Task: estimate the PBE+D3(BJ) result for ordered TiS0.5Se1.5 (P3m1).
Answer: density of states within about 0.2 eV of the Fermi energy 0.291 states/eV per atom

Task: estimate the PBE+SOC result for CuZr (Pm-3m) (ε_[110] = +1%, uniaxial).
Answer: density of states within about 0.2 eV of the Fermi energy 1.388 states/eV per atom and Fermi-surface average of v_F 2.950 10⁵ m/s

Q: What does PET-OMAD-S (machine-learned potential) give for SiGe (Imm2) (-0.75% biaxial strain in the (100) plane)?
A: The lowest optical-branch frequency at the BZ center (negative for an imaginary mode) is 93.10 cm-1.

Task: estimate the SCAN result for YScInN3 (I4mm) (remark: doubtful).
Answer: electron band mass 0.34 mₑ

Task: estimate the r2SCAN result for ordered W0.5Mo1.5N (Imm2).
Answer: density of states within about 0.2 eV of the Fermi energy 0.513 states/eV per atom

Q: What does HSE06 give for InN (F-43m)?
A: The calculated band gap is 0.35 eV.
Measurements on it find a band gap of 0.61 eV (zincblende, direct).

Q: What does PET-OMat-S (machine-learned potential) give for In7AlN7As (Pm)?
A: The E_f is -0.02 eV atom⁻¹.

Q: What does SCAN give for KVO2 (P4/mmm)?
A: The density of states within about 0.2 eV of the Fermi energy is 0.579 states/eV per atom, the Fermi-surface average of v_F is 2.023 10⁵ m/s, the spin polarisation of the electronic states near the Fermi level is 100 % and the highest spin magnetic moment among all atomic sites is 2.195 Bohr magnetons.

Task: estimate the r2SCAN result for a 2D slab of AlCl3 (strained +1% along both in-plane axes) (remark: without LO-TO splitting).
Answer: highest optical phonon frequency at Γ 487 cm-1

Q: What does RPBE give for TiSiO4 (Cmmm)?
A: The calculated minimum direct band gap is 1.194 eV.

Task: estimate the PBE result for Pb2FeNbO6 (P4/mmm) (ε_[001] = -2%, uniaxial) (remark: not the ground state).
Answer: calculated band gap 0.00 eV
In the lab, unstrained PbFe0.5Nb0.5O3 (perovskite, Cm) shows a band gap of 2.67 eV (ceramic).

Task: estimate the rigid-ion Morse (force field) result for monoclinic ZrO2 (P21/c) (at 16 GPa).
Answer: volume per atom 11.0 Å^3/atom
When ZrO2 (P21/c) at ambient pressure is measured, the volume is 11.88 Å³/atom (diffraction).